Simulation summary

At the HSE06 level, CdMg$_{2}$SSe$_{2}$ [Imm2] shows a calculated energy gap of 3.04 eV.
At the HSE06+D3(BJ) level, Cu2VTe4 [P-42m] shows a calculated energy gap of 0.00 eV.
According to MGGAC, Mg$_{2}$CdSc$_{6}$Zn$_{3}$ [Cmmm] has a calculated energy gap of 0.00 eV.
At the r²SCAN+D3(BJ) level, TaTiZn$_{4}$ [Pmmm] shows a calculated energy gap of 0.00 eV.
At the WC level, Na$_{2}$GeBr$_{4}$ [Cmmm] shows a calculated energy gap of 2.70 eV.
At the HSE06 level, Ca6PtAg [Amm2] (+1.5% uniaxial strain along [010]) shows a calculated energy gap of 0.00 eV.
At the r²SCAN+rVV10 level, IrCu$_{2}$ [P-62m] shows a calculated energy gap of 0.00 eV.
According to OFR2, HfNbMo [Imma] has a calculated energy gap of 0.00 eV.
At the HSE06 level, In2GaAl2Sb5 [R3m] (at 0.5 GPa) shows a calculated energy gap of 0.58 eV.
According to SOGGA11-X, Al$_{4}$PAs$_{3}$ [Pmm2] ([001] axis strained uniaxially by -1.5%) has a calculated energy gap of 3.69 eV.
At the HSE06 level, Al$_{2}$SnSe [I-42d] ((110) in-plane biaxial strain of +3%, no out-of-plane cell relaxation) shows a calculated energy gap of 1.17 eV.
At the HISS level, InGa$_{3}$Al$_{4}$P$_{8}$ [R3m] shows a calculated energy gap of 2.14 eV.
According to PBEsol, Fr$_{2}$KScBr$_{2}$Cl$_{4}$ [I4/mmm] has a calculated energy gap of 3.70 eV.
At the HSE06 level, GaAl$_{2}$PAs$_{2}$ [P3m1] (under 4 GPa pressure) shows a calculated energy gap of 1.86 eV.
According to HSE06, Sn5SSe3Te [R3m] (on the lattice of Ge5SSe3Te) has a calculated energy gap of 0.00 eV.
According to TASK, W$_{4}$S$_{3}$Se$_{5}$ [P3m1] ((0001)-plane biaxial strain: -1.2%) has a calculated energy gap of 0.84 eV.
At the r2SCAN level, Be$_{4}$Te$_{3}$O [P-43m] shows a calculated energy gap of 0.19 eV.
According to r²SCAN+SOC, YZrInAl [P4mm] has a calculated energy gap of 0.00 eV.
At the DD-r²SCANH level, Be$_{2}$SeS [Imma] shows a calculated energy gap of 4.82 eV.
In experiments on unstrained Mg2Si (Fm-3m), the band gap is 0.77 eV (extrapolated to 0 K). According to HSE06, Mg2Si [Fm-3m] (-1% biaxial strain in the (111) plane) has a calculated energy gap of 0.55 eV.
When unstrained TiTe2 (P-3m1) is measured, the band gap is 0 eV (metallic, no gap). At the rVV10 level, 1T-TiTe2 [P-3m1] (+1.5% shear strain between [1-100] and [0001]) shows a calculated energy gap of 0.00 eV.
At the HSE06 level, CaMg2PAs [P3m1] shows a calculated energy gap of 2.02 eV.
At the HSE06 level, NbCoGa$_{2}$ [P4/mmm] (constrained to the VCoGa$_{2}$ lattice) shows a calculated energy gap of 0.00 eV.
According to TASK, La2Mn2O3S2 [I4/mmm] has a calculated energy gap of 2.32 eV.
According to HSEsol, Ca$_{2}$TaN$_{3}$ [C2/c] has a calculated energy gap of 2.19 eV.
In the lab, unstrained Ta (Im-3m) shows a band gap of 0 eV (a metal, no gap). At the HSE12s level, bcc tantalum (+6.75% shear deformation between [110] and [001]) shows a calculated energy gap of 0.00 eV.
According to LDA, Ni$_{2}$CuAl [P4/mmm] has a calculated energy gap of 0.00 eV.
At the optB88-vdW+U level, MnPtSe$_{4}$ [P-1] shows a calculated energy gap of 0.00 eV.
According to LDA, Ca$_{6}$ZrSe$_{8}$ [Fm-3m] ((001)-plane biaxial strain: -1.5%) has a calculated energy gap of 1.50 eV.
According to LAK, VAuGa [P-62m] (on the lattice of VIrGa) has a calculated energy gap of 0.00 eV.
As measured, unstrained MgO (Fm-3m) has a band gap of 7.8 eV (direct). According to LC-ωPBE, MgO [Fm-3m] (+1.5% uniaxial strain along [111]) has a calculated energy gap of 12.14 eV.
At the HSE12 level, W$_{2}$CrS$_{4}$Se$_{2}$ [P3m1] shows a calculated energy gap of 1.24 eV.